Calculated properties

With DFT-r2SCAN, we obtain for tetragonal OsNb$_{4}$Ge$_{3}$ [I4/mcm, tetragonal] a magnetic moment of 0.00 μB per atom.

Calculations on tetragonal Si$_{2}$BAsO$_{8}$ [P$\bar{4}$, tetragonal] with DFT-r2SCAN yield a magnetic moment of 0.00 μB per atom.

With HSEsol, we obtain for orthorhombic Au$_{4}$AgI$_{3}$Br$_{2}$ [C222$_{1}$, orthorhombic] a static dielectric constant of 6.0.

With DFT-r2SCAN, we obtain for hexagonal Nb$_{2}$ZrY$_{2}$B$_{10}$ [P6mm, hexagonal] a magnetic moment of 0.00 μB per atom.

Calculations on orthorhombic Pb$_{5}$In$_{4}$Ca [Cmmm, orthorhombic] with DFT-r2SCAN yield a density of 8.83 g/cm³, an energy above competing phases of 40 meV/atom, a cohesive energy of 2.71 eV/atom and a states at Fermi level of 0.44 per eV per atom.

Calculations on tetragonal GaAgGeSe$_{4}$ [I$\bar{4}$, tetragonal] with r2SCAN+rVV10 yield a density of 5.41 g/cm³, an energy above competing phases of -15 meV/atom and a cohesive energy of 3.45 eV/atom. Experiment gives GaAgGeSe4 (tetragonal, I-42d) a density of 5.389 g/cm³ (calculated from X-ray cell).

Calculations on orthorhombic Ti$_{2}$PbO$_{5}$ [Pbam, orthorhombic] with DFT-HSE06 yield a theoretical band gap of 2.96 eV.

Calculations on monoclinic NbGaO$_{4}$ [P2/c, monoclinic] with DFT-r2SCAN yield a shear modulus of 82 GPa and a Young's modulus of 219 GPa.

With DFT-r2SCAN, we obtain for monoclinic ScY$_{2}$Cs$_{3}$Se$_{3}$S$_{3}$ [Cm, monoclinic] a shear modulus of 26 GPa and a Young's modulus of 64 GPa.

Calculations on Li3Zn2Sn4 [P63/mmc] with r2SCAN, at 300 K with vibrations yield a volume at 300 K with vibrations by r2SCAN of 22.06 Å³ per atom. When Li3Zn2Sn4 (P63/mmc) is measured, the volume is 21.82 Å³/atom (293 K, diffraction).

Calculations on Zn2GeS2 [Imm2] (temperature: 300) with Boltzmann equation in r2SCAN yield a mean lattice thermal conductivity in r2SCAN at 300 K of 16.9 W/(m K), a mean width of the phonons, as a share of their frequency, at 300 K by the Boltzmann equation in r2SCAN of 1.75 % and a share of the lattice thermal conductivity that is tunnelling between modes at 300 K by the Boltzmann equation in r2SCAN of 2.65 %.

With strained cells' stresses (r2SCAN), we obtain for zincospiroffite (Zn$_{2}$Te$_{3}$O$_{8}$) (temperature: 900, bands: hse06, carriers: electrons, doping: 19) a longitudinal modulus, as AMSET was given it of 75 GPa.